Computed values

Task: estimate the LMBJ result for BeZn2SSe2 (Imm2).
Answer: calculated minimum vertical band gap 3.432 eV

Task: estimate the DFT-HSE06 result for zinc indium gallium oxide (ZnInGaO4) (Imma).
Answer: calculated minimum vertical band gap 3.354 eV
In the lab, ZnInGaO4 (R-3m) shows a band gap of 3.5 eV (single crystal).

Q: What does HISS give for ordered Ge0.6Sn0.4Se0.4Te0.6 (C2/m)?
A: The calculated minimum vertical band gap is 0.214 eV.

Task: estimate the DFT-HSE06 result for Ga2BAs3 (Cmc2_1).
Answer: calculated minimum vertical band gap 1.074 eV

Q: What does HSE06+D3 give for HgBrI (Cmc2_1) (pressure: 4 GPa)?
A: The calculated minimum vertical band gap is 2.142 eV and the median energy of optical transitions is 6.373 eV.
Experimentally, HgBrI (alloy, Cmc21) at ambient pressure has a band gap of 2.7 eV (approximate absorption edge from UV-vis diffuse reflectance).

Q: What does DD-RSH-CAM give for cesium lead bromide (CsPbBr3) (P4/mbm) (+2.4% biaxial strain parallel to (001), zero out-of-plane strain)?
A: The calculated minimum vertical band gap is 3.390 eV.

Q: What does DFT-r2SCAN give for CdPbHg6Se8 (Pm)?
A: The calculated minimum vertical band gap is 0.551 eV.

Task: estimate the DFT-HSE06 result for lanthanum gold selenide (LaAuSe2) (Pc) (at the lattice parameters of LaAuS2) (remark: doubtful: a control may not isolate what it is meant to, or may not be quite as described).
Answer: calculated minimum vertical band gap 2.356 eV

Q: What does GW (G0W0 from HSE06) give for In3Al2P3Sb2 (Imm2) (+1% uniaxial strain along [100])?
A: The calculated minimum vertical band gap is 1.288 eV.

Task: estimate the B1WC result for GeBiSe3 (R-3).
Answer: calculated minimum vertical band gap 1.046 eV

Task: estimate the DFT-HSE06 result for Cs2LiIrO6 (Fm-3m).
Answer: calculated minimum vertical band gap 1.412 eV

Task: estimate the DFT-HSE06 result for M-type LuTaO4 (C2/c) (ε_biax = +0.5% in the (001) plane).
Answer: calculated minimum vertical band gap 5.862 eV, mh* (harmonic average over directions) 1.743 m_0, E_strained − E_unstrained 0.444 meV/atom and mean biaxial stress (tension positive) 1.262 GPa

Task: estimate the DFT-HSE06 result for Ag2GeTe3 (Cmc2_1) (-4.5% biaxial strain parallel to (100), zero out-of-plane strain).
Answer: calculated minimum vertical band gap 0.933 eV, E_strained − E_unstrained 41.06 meV/atom and mean biaxial stress (tension positive) -4.669 GPa

Task: estimate the GLLB-SC result for tin mercury zinc sulfide (SnHgZn2S4) (I-42m).
Answer: calculated minimum vertical band gap 2.261 eV

Task: estimate the PBEsol0 result for Al7As4Sb3 (R3).
Answer: calculated minimum vertical band gap 2.959 eV

Q: What does DD-r2SCANH give for rutile MgF2 (P42/mnm) (+3% biaxial strain in the (110) plane)?
A: The calculated minimum vertical band gap is 13.29 eV.
Measurements on unstrained MgF2 (P42/mnm) find a band gap of 12.2 eV.

Task: estimate the DFT-PBEsol result for strontium zirconium tin oxide (Sr2ZrSnO6) (Pmm2).
Answer: calculated minimum vertical band gap 3.769 eV

Task: estimate the r2SCAN+D3(BJ) result for cadmium tin oxide (CdSnO2) (Imma).
Answer: calculated minimum vertical band gap 1.030 eV

Task: estimate the DFT-HSE06 result for Sr3AsClBr2 (P4/mmm).
Answer: calculated minimum vertical band gap 2.322 eV

Task: estimate the revTPSS result for ordered SnS0.2Te0.8 (Imm2) (ε_biax = +1.5% in the (100) plane) (remark: doubtful: the gap is so narrow that the bands may be crossed or inverted).
Answer: calculated minimum vertical band gap 0.240 eV

Task: estimate the QSGW result for AlBN2 (R3m).
Answer: calculated minimum vertical band gap 6.398 eV

Task: estimate the HSE06+D3(BJ) result for C11H6ClO3P (P-1) (pressure: 4.5 GPa).
Answer: calculated minimum vertical band gap 3.076 eV

Task: estimate the OFR2 result for Ge7STe6 (R-3m).
Answer: calculated minimum vertical band gap 0.165 eV

Q: What does mBJ give for Cd5OS4 (I-4m2)?
A: The calculated minimum vertical band gap is 2.205 eV.

Task: estimate the evGW@r2SCAN result for tetragonal CaTiO3 (I4/mcm) (under uniaxial strain of +0.8% in the [100] direction).
Answer: calculated minimum vertical band gap 4.970 eV
In the lab, unstrained CaTiO3 (orthorhombic perovskite, Pnma) shows a smallest direct gap of 3.5 eV (Gamma-Gamma, approximate).

Task: estimate the DD-RSH-CAM result for LiCoC4O4 (P-43m) (pressure: 6 GPa).
Answer: calculated minimum vertical band gap 7.488 eV

Task: estimate the sX-LDA result for aluminum indium arsenide (Al2InAs3) (Cmc2_1) (under uniaxial strain of -1.5% in the [001] direction).
Answer: calculated minimum vertical band gap 1.627 eV

Q: What does DFT-r2SCAN give for potassium cadmium tin iodide (K2CdSnI6) (R3) (ε_biax = -1% in the (0001) plane)?
A: The calculated minimum vertical band gap is 1.959 eV.

Q: What does HSE06+D3 give for C4H4O2 (P2_1) (ε_biax = +1% in the (001) plane)?
A: The calculated minimum vertical band gap is 5.046 eV, the E_strained − E_unstrained is -0.050 meV/atom and the mean biaxial stress (tension positive) is 0.128 GPa.

Q: What does DD-RSH-CAM+SOC give for C6H14N2O10 (P-1)?
A: The calculated minimum vertical band gap is 7.644 eV.

Task: estimate the HSE06+D3(BJ) result for C2H3AgClN (P2_1/m).
Answer: calculated minimum vertical band gap 4.385 eV and median energy of optical transitions 9.886 eV

Q: What does PBEsol+D3 give for C18H12N2Te2 (C2)?
A: The calculated minimum vertical band gap is 2.422 eV.